| crystal | space group | experiment | functional | remark | result |
|---|---|---|---|---|---|
| Lu2O2Se | P6_3/mmc | - | MACE-MPA-0 (machine-learned potential) | - | elastic stiffness c44 70.83 GPa; VRH Poisson's ratio 0.262; polycrystalline longitudinal elastic wave velocity vl 4.717 km/s; isotropic aggregate VS 2.679 km/s; Debye temperature ΘD from the average sound velocity 351.1 K |
| Co2PdNi4 | R3m | - | EAM (force field) | - | elastic stiffness c44 55.50 GPa; VRH Poisson's ratio 0.331; polycrystalline longitudinal elastic wave velocity vl 5.238 km/s; isotropic aggregate VS 2.635 km/s; Debye temperature ΘD from the average sound velocity 387.8 K |
| Co5Pt4Ni4 | I4/m | - | EAM (force field) | - | elastic stiffness c44 86.08 GPa; VRH Poisson's ratio 0.370; polycrystalline longitudinal elastic wave velocity vl 4.424 km/s; isotropic aggregate VS 2.011 km/s; Debye temperature ΘD from the average sound velocity 295.4 K |
| Y2Co3Rh | R-3m | - | MACE-MPA-0 (machine-learned potential) | not the ground state | elastic stiffness c44 37.98 GPa; ω_max(Γ) of the simulation cell 232.2 cm^-1; VRH Poisson's ratio 0.357; polycrystalline longitudinal elastic wave velocity vl 4.496 km/s; isotropic aggregate VS 2.119 km/s; Debye temperature ΘD from the average sound velocity 280.6 K |
| Ti2NbAl5 | I4/mmm | - | PET-OMat-S (machine-learned potential) | - | elastic stiffness c44 98.60 GPa; VRH Poisson's ratio 0.251; polycrystalline longitudinal elastic wave velocity vl 7.134 km/s; isotropic aggregate VS 4.112 km/s; Debye temperature ΘD from the average sound velocity 538.3 K |
| Al3GaN4 | I-42m | - | r2SCAN | - | elastic stiffness c44 186.5 GPa; VRH Poisson's ratio 0.247; estimated Vickers hardness (empirical correlation) 19.11 GPa; polycrystalline longitudinal elastic wave velocity vl 9.669 km/s; isotropic aggregate VS 5.606 km/s; Debye temperature ΘD from the average sound velocity 841.8 K |
| BaSrTl2I6 | R3 | - | r2SCAN | - | elastic stiffness c44 5.26 GPa; VRH Poisson's ratio 0.392; polycrystalline longitudinal elastic wave velocity vl 2.052 km/s; isotropic aggregate VS 0.866 km/s; Debye temperature ΘD from the average sound velocity 79.02 K |
| Sc4PS4 | I4/m | - | MACE-MPA-0 (machine-learned potential) | - | elastic stiffness c44 41.12 GPa; VRH Poisson's ratio 0.189; polycrystalline longitudinal elastic wave velocity vl 6.575 km/s; isotropic aggregate VS 4.070 km/s; Debye temperature ΘD from the average sound velocity 494.7 K |
| Ga8As3PSb4 | R-3m | - | MACE-MPA-0 (machine-learned potential) | - | elastic stiffness c44 39.35 GPa; ω_max(Γ) of the simulation cell 175.5 cm^-1; energy of mixing ΔE_mix (reference states: Ga2PSb and Ga2AsSb, both in space group C2/m) 2.877 meV/atom; VRH Poisson's ratio 0.301; polycrystalline longitudinal elastic wave velocity vl 3.669 km/s; isotropic aggregate VS 1.958 km/s |
| Sr3Ca5 | R-3m | - | MACE-MPA-0 (machine-learned potential) | - | elastic stiffness c44 4.51 GPa; VRH Poisson's ratio 0.349; polycrystalline longitudinal elastic wave velocity vl 3.265 km/s; isotropic aggregate VS 1.574 km/s; Debye temperature ΘD from the average sound velocity 145.9 K |
| RhNi3 | I4/mmm | - | SevenNet-l3i5 (machine-learned potential) | - | elastic stiffness c44 104.5 GPa; VRH Poisson's ratio 0.348; polycrystalline longitudinal elastic wave velocity vl 5.809 km/s; isotropic aggregate VS 2.807 km/s; Debye temperature ΘD from the average sound velocity 412.1 K |
| BaRhBiO6 | P312 | - | SevenNet-l3i5 (machine-learned potential) | - | elastic stiffness c44 31.64 GPa; VRH Poisson's ratio 0.316; polycrystalline longitudinal elastic wave velocity vl 4.339 km/s; isotropic aggregate VS 2.250 km/s; Debye temperature ΘD from the average sound velocity 292.3 K |
| Ag8Cu | P-31m | - | MEAM (force field) | - | elastic stiffness c44 31.12 GPa; VRH Poisson's ratio 0.361; polycrystalline longitudinal elastic wave velocity vl 3.936 km/s; isotropic aggregate VS 1.835 km/s; Debye temperature ΘD from the average sound velocity 242.8 K |
| ScAgTe2 | P-3m1 | - | PBEsol | - | elastic stiffness c44 24.44 GPa; VRH Poisson's ratio 0.337; polycrystalline longitudinal elastic wave velocity vl 3.719 km/s; isotropic aggregate VS 1.846 km/s; Debye temperature ΘD from the average sound velocity 210.8 K |
| Ti2WCu | P4/mmm | - | PET-OMAD-S (machine-learned potential) | - | elastic stiffness c44 47.76 GPa; VRH Poisson's ratio 0.364; polycrystalline longitudinal elastic wave velocity vl 4.657 km/s; isotropic aggregate VS 2.156 km/s; Debye temperature ΘD from the average sound velocity 294.4 K |
| TiNi8 | I4/mmm | - | SevenNet-0 (machine-learned potential) | - | elastic stiffness c44 101.3 GPa; VRH Poisson's ratio 0.335; polycrystalline longitudinal elastic wave velocity vl 5.902 km/s; isotropic aggregate VS 2.942 km/s; Debye temperature ΘD from the average sound velocity 441.5 K |
| Rh7Co2 | P-31m | - | SevenNet-l3i5 (machine-learned potential) | not the ground state | elastic stiffness c44 91.11 GPa; VRH Poisson's ratio 0.303; polycrystalline longitudinal elastic wave velocity vl 5.489 km/s; isotropic aggregate VS 2.919 km/s; Debye temperature ΘD from the average sound velocity 407.0 K |
| W2Al5 | P4/mbm | - | EAM (force field) | - | elastic stiffness c44 27.92 GPa; VRH Poisson's ratio 0.340; polycrystalline longitudinal elastic wave velocity vl 4.446 km/s; isotropic aggregate VS 2.188 km/s; Debye temperature ΘD from the average sound velocity 274.0 K |
| NiSiP2 | P3m1 | - | PET-OMat-S (machine-learned potential) | - | elastic stiffness c44 36.70 GPa; VRH Poisson's ratio 0.327; polycrystalline longitudinal elastic wave velocity vl 6.553 km/s; isotropic aggregate VS 3.323 km/s; Debye temperature ΘD from the average sound velocity 431.7 K |
| Ni15In4Sn | P4/mmm | - | MACE-MPA-0 (machine-learned potential) | - | elastic stiffness c44 96.91 GPa; VRH Poisson's ratio 0.300 |
| BaSr2Ca4 | P3m1 | - | PET-MAD-S 1.6 (machine-learned potential) | - | elastic stiffness c44 7.93 GPa; VRH Poisson's ratio 0.241; polycrystalline longitudinal elastic wave velocity vl 3.212 km/s; isotropic aggregate VS 1.876 km/s; Debye temperature ΘD from the average sound velocity 168.7 K |
| PbS | P6_3/mmc | PbS (Fm-3m): transverse speed of sound 2.05 km/s (from the shear modulus and density); PbS (cubic, Fm-3m): Debye temperature 227 K (single crystal); PbS (galena, Fm-3m): Poisson's ratio 0.28 (isotropic mean value for mineral), longitudinal speed of sound 3.77 km/s (mean value for mineral) | r2SCAN | - | elastic stiffness c44 37.54 GPa; VRH Poisson's ratio 0.291; polycrystalline longitudinal elastic wave velocity vl 3.554 km/s; isotropic aggregate VS 1.931 km/s; Debye temperature ΘD from the average sound velocity 213.8 K |
| In3Ga2Sb5 | I-4m2 | - | MACE-MPA-0 (machine-learned potential) | - | elastic stiffness c44 28.49 GPa; VRH Poisson's ratio 0.301; estimated Vickers hardness (empirical correlation) 3.076 GPa; polycrystalline longitudinal elastic wave velocity vl 3.633 km/s; isotropic aggregate VS 1.939 km/s; Debye temperature ΘD from the average sound velocity 200.1 K |
| Ru2PtCuAl2 | P4/mmm | - | PET-MAD-S 1.6 (machine-learned potential) | - | elastic stiffness c44 119.8 GPa; VRH Poisson's ratio 0.326 |
| MnFe4Pt4Ni | P4mm | - | SevenNet-0 (machine-learned potential) | not the ground state | elastic stiffness c44 87.10 GPa; VRH Poisson's ratio 0.289 |
| Al2WO6 | P-31m | - | PET-OMAD-S (machine-learned potential) | - | elastic stiffness c44 215.7 GPa; VRH Poisson's ratio 0.227; polycrystalline longitudinal elastic wave velocity vl 8.471 km/s; isotropic aggregate VS 5.036 km/s; Debye temperature ΘD from the average sound velocity 788.1 K |
| Zr2Ni2Sb | P4/mbm | - | MACE-MPA-0 (machine-learned potential) | - | elastic stiffness c44 49.80 GPa; VRH Poisson's ratio 0.354; polycrystalline longitudinal elastic wave velocity vl 4.640 km/s; isotropic aggregate VS 2.206 km/s; Debye temperature ΘD from the average sound velocity 285.9 K |
| reidite (ZrSiO4) | I41/a | ZrSiO4 (metamict zircon): transverse speed of sound 4.086 km/s (298 K, metamict, Hill average of single-crystal constants, ultrasonic pulse); ZrSiO4 (phase not stated): Poisson's ratio 0.25 (298 K); ZrSiO4 (zircon, I41/amd): Debye temperature 725 K (from elastic constants); ZrSiO4 (zircon, metamict): longitudinal speed of sound 8.308 km/s (single crystal, 298 K, metamict (radiation-damaged), Hill average from single-crystal elastic constants, ultrasonic pulse) | MACE-MPA-0 (machine-learned potential) | - | elastic stiffness c44 80.06 GPa; VRH Poisson's ratio 0.312; polycrystalline longitudinal elastic wave velocity vl 8.306 km/s; isotropic aggregate VS 4.343 km/s; Debye temperature ΘD from the average sound velocity 665.7 K |
| Sr2CaRuO6 | Fm-3m | - | r2SCAN | not the ground state | elastic stiffness c44 27.36 GPa; highest spin moment of any atom 1.215 μ_B; VRH Poisson's ratio 0.341; polycrystalline longitudinal elastic wave velocity vl 6.148 km/s; isotropic aggregate VS 3.022 km/s; Debye temperature ΘD from the average sound velocity 421.6 K |
| Fe5Co4 | I4/mmm | - | EAM (force field) | - | elastic stiffness c44 128.0 GPa; VRH Poisson's ratio 0.333; polycrystalline longitudinal elastic wave velocity vl 5.779 km/s; isotropic aggregate VS 2.890 km/s; Debye temperature ΘD from the average sound velocity 429.0 K |
| Ga4Al2P3As3 | P-4m2 | - | GFN1-xTB (tight binding) | - | elastic stiffness c44 39.74 GPa; VRH Poisson's ratio 0.265; estimated Vickers hardness (empirical correlation) 4.915 GPa |
| SrMg2PtSi | I4mm | - | PET-OMat-S (machine-learned potential) | - | elastic stiffness c44 24.14 GPa; VRH Poisson's ratio 0.303; polycrystalline longitudinal elastic wave velocity vl 4.149 km/s; isotropic aggregate VS 2.206 km/s; Debye temperature ΘD from the average sound velocity 260.0 K |